Relaxed structures from a DFT study of C on Zr's site in ZrO2 (P42/nmc)

They can include metastable forms and reference structures, such as a clean host or a free molecule. Learned potentials proposed many of the starting structures, and made any amorphous part.

A periodic cell (CO40Zr19), relaxed in r2SCAN with forces of up to 0.35 eV/Å left:
60
Lattice="3.6008 7.2017 -5.2272 3.6008 7.2017 5.2272 7.2017 -3.6008 -5.2272" pbc="T T T"
O 9.939 2.85 -8.089
O 8.006 4.499 -7.619
Zr 9.712 4.545 -6.551
Zr 6.275 4.459 -6.528
O 6.355 2.717 -5.469
O 10.078 2.798 -5.5
O 6.173 6.232 -5.485
O 13.594 9.883 -5.538
O 10.076 6.285 -5.428
O 8.052 8.01 -5.078
O 8.255 0.991 -4.951
O 8.157 4.548 -5.013
O 11.822 8.119 -4.943
O 4.511 8.068 -4.709
Zr 4.449 6.106 -4.032
Zr 8.099 9.765 -3.959
Zr 8.122 -0.818 -3.948
Zr 4.58 2.602 -3.879
Zr 8.118 2.749 -3.911
Zr 11.712 9.919 -3.933
Zr 7.969 6.352 -3.794
Zr 11.621 6.448 -3.725
O 6.357 10.254 -3.085
O 2.709 2.621 -2.996
O 6.304 -1.029 -2.851
O 9.913 2.617 -2.902
O 6.328 2.722 -2.864
O 6.203 6.083 -2.914
O 9.894 9.888 -2.87
O 9.821 6.319 -2.794
O 8.083 8.12 -2.539
O 4.557 0.902 -2.376
O 8.036 0.887 -2.355
O 4.429 4.449 -2.421
O 8.196 11.816 -2.439
O 8.118 4.483 -2.336
O 11.696 8.099 -2.341
O 4.712 8.428 -1.877
Zr 6.321 11.743 -1.485
Zr 2.698 0.852 -1.356
Zr 9.712 8.125 -1.363
Zr 6.311 0.863 -1.268
Zr 6.241 4.539 -1.338
Zr 2.702 4.527 -1.248
Zr 9.889 4.537 -1.238
C 5.25 8.741 -0.761
O 6.066 9.699 -0.559
O 2.631 2.659 -0.378
O 10.028 6.355 -0.259
O 6.332 2.671 -0.239
O 6.315 6.084 -0.08
O 7.926 11.502 0.132
O 4.426 4.412 0.181
O 8.27 4.484 0.279
O 8.251 8.095 0.251
O 4.793 8.172 0.338
Zr 4.6 6.147 1.257
Zr 8.066 6.324 1.252
O 6.332 6.424 2.392
O 4.454 8.156 2.935

A periodic cell (CO40Zr19, charge +1, atomic moments summing to 0.8 μB), relaxed in r2SCAN with forces of up to 0.24 eV/Å left:
60
Lattice="3.6008 7.2017 -5.2272 3.6008 7.2017 5.2272 7.2017 -3.6008 -5.2272" pbc="T T T"
O 9.948 2.862 -8.071
O 8.033 4.507 -7.609
Zr 6.288 4.46 -6.538
Zr 9.73 4.524 -6.534
O 6.336 2.719 -5.471
O 10.052 2.779 -5.454
O 6.168 6.235 -5.499
O 13.532 9.925 -5.506
O 10.087 6.26 -5.415
O 8.05 8.003 -5.071
O 8.224 0.977 -4.964
O 8.151 4.546 -5.01
O 11.835 8.104 -4.945
Zr 4.448 6.135 -4.029
Zr 8.1 9.776 -3.955
Zr 8.154 -0.82 -3.944
Zr 4.54 2.615 -3.903
Zr 8.105 2.744 -3.926
Zr 11.705 9.913 -3.929
Zr 7.974 6.359 -3.79
Zr 11.615 6.434 -3.737
O 6.364 10.286 -3.081
O 2.692 2.559 -2.999
O 9.893 2.624 -2.875
O 6.303 2.761 -2.874
O 6.193 6.071 -2.903
O 9.897 9.898 -2.872
O 6.346 -1.043 -2.832
O 9.825 6.328 -2.782
O 8.075 8.132 -2.53
O 4.58 0.878 -2.382
O 8.022 0.91 -2.361
O 4.398 4.424 -2.42
O 8.18 11.839 -2.395
O 8.118 4.476 -2.348
O 11.719 8.097 -2.349
O 4.758 8.401 -1.894
Zr 6.3 11.742 -1.45
Zr 2.709 0.854 -1.363
Zr 6.233 4.433 -1.422
Zr 9.715 8.127 -1.368
Zr 6.323 0.831 -1.249
Zr 2.695 4.541 -1.247
Zr 9.873 4.546 -1.242
C 5.282 8.718 -0.783
O 6.075 9.686 -0.561
O 2.696 2.679 -0.378
O 6.333 2.632 -0.252
O 6.369 6.173 -0.178
O 9.986 6.341 -0.225
O 4.562 4.468 0.205
O 8.236 8.1 0.245
O 7.891 11.528 0.153
O 8.113 4.513 0.266
O 4.813 8.143 0.309
O 0.931 0.883 0.488
Zr 4.525 6.188 1.34
Zr 8.166 6.352 1.293
O 6.344 6.409 2.322
O 4.437 8.107 2.921

A periodic cell (CO40Zr19, charge +1, atomic moments summing to 0.9 μB), relaxed in r2SCAN with forces of up to 0.24 eV/Å left:
60
Lattice="3.6008 7.2017 -5.2272 3.6008 7.2017 5.2272 7.2017 -3.6008 -5.2272" pbc="T T T"
O 9.936 2.867 -8.112
O 10.06 6.11 -7.992
O 8.12 4.535 -7.561
Zr 6.261 4.466 -6.591
Zr 9.802 4.49 -6.415
O 6.352 2.687 -5.507
O 10.011 2.661 -5.477
O 6.253 6.228 -5.501
O 13.518 9.882 -5.487
O 9.911 6.327 -5.37
O 4.504 4.388 -5.072
O 8.154 0.908 -5.002
O 8.197 4.488 -4.969
O 8.03 8.056 -5.041
O 11.694 8.164 -5.005
Zr 4.385 6.182 -4.135
Zr 8.198 -0.846 -3.952
Zr 4.423 2.564 -4.034
Zr 8.04 2.687 -3.936
Zr 8.259 6.356 -3.852
Zr 11.838 6.463 -3.874
Zr 8.078 9.79 -3.872
Zr 11.711 9.954 -3.887
O 9.777 2.78 -2.865
O 6.155 6.685 -2.883
O 6.314 10.031 -2.871
O 9.917 10.048 -2.893
O 6.255 2.733 -2.84
O 10.002 6.201 -2.771
O 2.766 2.627 -2.74
O 8.324 8.08 -2.549
O 4.566 0.761 -2.375
O 8.055 0.895 -2.396
O 4.505 4.628 -2.438
O 7.97 4.682 -2.376
O 11.758 8.147 -2.393
O 8.049 11.789 -2.357
O 4.739 7.987 -1.791
C 5.644 7.096 -1.734
Zr 6.336 0.842 -1.297
Zr 2.775 0.856 -1.26
Zr 6.228 4.293 -1.306
Zr 2.758 4.474 -1.296
Zr 9.8 4.499 -1.332
Zr 9.865 8.043 -1.281
Zr 6.253 11.528 -1.287
O 5.974 6.461 -0.67
O 6.277 2.6 -0.235
O 2.721 2.691 -0.227
O 9.955 6.24 -0.19
O 6.241 9.93 -0.057
O 4.587 4.434 0.216
O 7.985 4.535 0.208
O 8.286 8.014 0.273
O 0.96 0.89 0.386
O 4.322 8.121 0.815
Zr 4.423 6.162 1.386
Zr 8.279 6.277 1.387
O 6.344 6.243 2.163
O 4.506 7.925 3.046

A periodic cell (CO96Zr47, charge +1, atomic moments summing to 0.9 μB), relaxed in r2SCAN:
144
Lattice="0 -7.2017 10.4544 7.2017 -10.8025 0 7.2017 10.8025 0" pbc="T T T"
O 8.062 -6.243 0.236
O 4.486 -2.67 0.247
O 4.415 0.928 0.155
O 4.486 4.458 0.246
O 8.064 8.004 0.183
O 4.512 -6.302 0.28
O 8.084 -2.67 0.255
O 11.726 -2.702 0.275
O 8.13 0.884 0.259
O 11.754 0.871 0.288
O 8.125 4.476 0.268
O 0.852 0.917 0.381
Zr 0.768 -1.002 1.109
Zr 4.499 -4.478 1.24
Zr 8.138 -8.001 1.259
Zr 11.722 -4.557 1.279
Zr 8.083 -4.459 1.32
Zr 8.128 -0.888 1.318
Zr 11.692 -0.92 1.35
Zr 4.567 -0.803 1.304
Zr 4.466 2.648 1.342
Zr 8.085 2.674 1.32
Zr 11.759 2.68 1.333
Zr 8.121 6.238 1.319
O 9.885 -7.911 2.295
O 6.24 -4.411 2.341
O 9.915 -4.388 2.28
O 6.338 -0.995 2.337
O 13.542 -0.75 2.34
O 9.891 2.684 2.349
O 6.297 2.856 2.336
O 6.333 6.351 2.33
O 6.397 -8.302 2.364
O 2.742 -4.473 2.376
O 9.887 -0.895 2.384
O 2.527 -0.51 2.353
O 4.657 0.894 2.663
O 0.952 -2.613 2.795
O 4.547 -6.403 2.864
O 8.05 -6.214 2.861
O 8.107 -2.727 2.894
O 11.758 -2.613 2.899
O 4.396 -2.504 2.85
O 8.039 0.91 2.865
O 11.647 0.903 2.912
O 4.501 4.609 2.904
O 8.151 4.551 2.894
O 8.333 -9.99 3.432
C 2.027 -0.084 3.497
Zr 6.27 -2.664 3.839
Zr 2.745 -6.438 3.912
Zr 9.889 -6.388 3.903
Zr 2.699 -2.919 3.938
Zr 9.931 -2.761 3.917
Zr 13.555 -2.725 3.896
Zr 6.184 0.879 3.929
Zr 9.811 0.851 3.915
Zr 6.312 4.476 3.929
Zr 6.171 -9.895 3.99
Zr 6.294 -6.248 3.98
O 2.356 -0.716 4.558
O 13.597 -4.483 4.949
O 6.122 -4.403 4.941
O 6.365 2.664 4.934
O 6.428 -11.745 4.961
O 6.355 -8.089 4.963
O 2.753 -4.639 4.964
O 9.96 -4.548 4.954
O 6.301 -0.949 4.98
O 9.947 -0.929 4.976
O 9.97 2.629 4.98
O 9.843 -7.909 5.181
O 4.623 -9.942 5.507
O 4.543 -6.335 5.497
O 11.86 -6.322 5.506
O 7.949 -6.169 5.477
O 1.05 -2.773 5.457
O 8.141 -2.715 5.472
O 11.752 -2.729 5.491
O 4.249 -2.614 5.474
O 4.619 0.874 5.512
O 8.158 0.859 5.493
O 8.123 4.439 5.518
O 7.942 -9.878 6.019
Zr 11.64 -8.15 6.487
Zr 0.89 -4.579 6.536
Zr 4.489 -4.485 6.51
Zr 11.714 -4.539 6.529
Zr 11.695 -0.953 6.537
Zr 8.145 -0.919 6.518
Zr 8.046 -11.84 6.585
Zr 4.529 -8.11 6.558
Zr 8.178 -7.918 6.551
Zr 8.128 -4.436 6.566
Zr 4.602 -0.868 6.56
Zr 8.06 2.648 6.562
O 9.922 -11.786 7.4
O 6.258 -11.763 7.607
O 2.71 -8.098 7.593
O 6.314 -8.079 7.629
O 2.69 -4.5 7.561
O 6.311 -4.535 7.564
O 9.911 -4.502 7.577
O 13.511 -4.527 7.578
O 6.359 -0.908 7.598
O 9.914 -0.913 7.587
O 6.263 2.663 7.566
O 9.919 -8.16 7.705
O 8.081 -13.501 8.093
O 4.496 -9.901 8.097
O 0.882 -6.324 8.147
O 4.487 -6.285 8.064
O 8.142 -6.316 8.103
O 11.69 -6.283 8.122
O 4.543 -2.737 8.083
O 8.111 -2.731 8.116
O 11.691 -2.73 8.111
O 4.495 0.808 8.112
O 8.113 0.904 8.084
O 8.093 -10.012 8.2
Zr 2.704 -9.911 9.138
Zr 2.705 -6.315 9.142
Zr 6.286 -6.298 9.096
Zr 2.72 -2.708 9.09
Zr 6.307 0.834 9.117
Zr 6.28 -13.476 9.153
Zr 6.248 -9.864 9.171
Zr 9.946 -9.873 9.185
Zr 9.93 -6.317 9.192
Zr 13.479 -6.278 9.159
Zr 6.301 -2.753 9.167
Zr 9.916 -2.734 9.164
O 9.922 -11.715 10.114
O 2.609 -4.492 10.145
O 6.274 -15.282 10.192
O 6.262 -11.673 10.194
O 2.63 -8.131 10.236
O 6.225 -8.057 10.235
O 13.548 -8.142 10.161
O 6.329 -4.541 10.194
O 9.952 -4.521 10.204
O 6.271 -0.957 10.188
O 9.925 -0.914 10.195
O 9.94 -8.109 10.268
